Computed values

r²SCAN gives Gd3ReO7 in Cmcm a mean atomic volume of 13.2 Å3/atom. Experimentally, it has a volume of 13.27 Å³/atom (diffraction). HSE predicts that rhombohedral thallium hexafluorophosphate (TlPF6) in R-3m has a calculated E_g (direct) of 7.52 eV, a calculated E_gap with SO coupling of 6.83 eV and a calculated minimum vertical band gap in the presence of SOC of 7.14 eV. r2SCAN+rVV10 predicts that rhombohedral MgRb4Br6 in R-3c has an E_form of -1.93 eV/atom. r2SCAN+rVV10 predicts that trigonal PtSrBa in P3m1 has a V_zz(Ba) of -2.24 ×10²¹ V/m², a Ba-site field-gradient asymmetry parameter of 0.00, a magnitude of the Ba quadrupole coupling constant of 12.8 MHz, a highest pure quadrupole resonance frequency of barium of 6.39 MHz, a V_zz(Sr) of 0.93 ×10²¹ V/m² and a Sr-site field-gradient asymmetry parameter of 0.00.